Calculated properties

Ni₂AlSi (space group P6₃/mmc, no. 194)
functional: r2SCAN
minimum over directions of the r2SCAN phonon-limited resistivity ρ at 300 K: 4.91 uOhm cm

KAuCdPo₂ (space group I-4m2, no. 119)
functional: r2SCAN+rVV10
ρ_calc: 8.08 g/cm3
ΔE vs. competing phases: 79 meV/atom
cohesion energy: 2.61 eV atom⁻¹
total density of states (TDOS) at EF: 0.01 per eV per atom

NaLiI2 (space group Pmn21)
functional: PET-MAD, harmonic (on a structure that the potential relaxed and DFT didn't)
lowest zone-center optical phonon frequency (MLIP, imaginary shown as negative): 18 cm⁻¹
ML-potential frequency of the top Gamma-point phonon excluding the LO shift: 282 cm⁻¹
MLIP-predicted frequency of the softest cell-doubling mode (negative for an unstable mode): 11 cm⁻¹
imaginary soft-mode frequency from an ML potential (most negative value, 0 if none): 0 cm⁻¹
maximum phonon frequency (machine-learning potential): 301 cm⁻¹
average vibrational frequency calculated with a machine-learned force field: 120 cm⁻¹

3R-tungsten(IV) selenide
functional: r2SCAN+D4, averaged at 300 K
direction-averaged hole mass: 0.86 m_e
experimental value: WSe2 (single layer, P63/mmc): hole mass 0.54 m_e (monolayer, film, ARPES)

LiClO4 (space group Pnma)
functional: r2SCAN
cell volume per atom: 11.8 A^3/atom
experimental value: volume 11.91 Å³/atom (173 K, diffraction)

Tl₃InCl₄ (space group R-3m, no. 166)
functional: r2SCAN+rVV10
lowest optical phonon frequency: 32 cm⁻¹
maximum phonon frequency ω_max at Γ (with NAC): 169 cm⁻¹

TiO(SO4) (space group P4/n)
functional: HSE06
calculated lowest direct bandgap: 5.17 eV

Li₂Ni₂MoO₅ (space group P-1, no. 2)
functional: r2SCAN+U
maximum local magnetic moment: 1.68 μB
net magnetization: 0.25 T
energy of the lowest non-ferromagnetic order relative to the ferromagnetic state: -30 meV per magnetic atom

BaCuScSeS₂ (space group Cmcm, no. 63)
functional: r2SCAN
calculated Kane energy at the minimum direct band gap: 0.00 eV

MgBeSi (space group P63/mmc)
functional: phonons alone in r2SCAN, at 300 K
electron MFP at 300 K from r²SCAN: 14.8 nm

Li₂Hg₂Zn (space group P4/m, no. 83)
functional: r2SCAN
magnetic moment: 0.00 μB/atom

ordered K₀.₅Na₀.₅Cl (space group Imma, no. 74)
functional: r2SCAN+rVV10
ρ_calc: 2.11 g/cm3
ΔE vs. competing phases: 40 meV/atom
cohesion energy: 3.35 eV atom⁻¹
experimental value: K0.5Na0.5Cl (alloy, Fm-3m): density 2.0538 g/cm³ (X-ray density from lattice constant)

tetragonal LiYO2 (space group I41/amd)
functional: PBE
CBM effective mass: 0.49 m_e

BaYNi₄P₄ (space group P4/mmm, no. 123)
functional: r2SCAN
formation energy from the elements: -0.98 eV atom⁻¹

Sr2PbWO6 (space group P21/c)
functional: r2SCAN
hole effective mass in the heaviest direction: 0.82 m_e
energy separation between the highest and second-highest valence bands at the VBM k-point: 0.00 eV
closest approach in energy of the next band to the lowest conduction band in the vicinity of the CBM: 0.24 eV
closest approach in energy of the top valence band to the next lower band around the VBM: 0.00 eV
energy separation between the CBM and the opposite-spin conduction band edge: 0.00 eV
depth of the highest opposite-spin valence state below the valence band maximum: 0.00 eV

NaIrS₂ (space group P-3m1, no. 164)
functional: PBE
magnetic moment: 0.00 μB/atom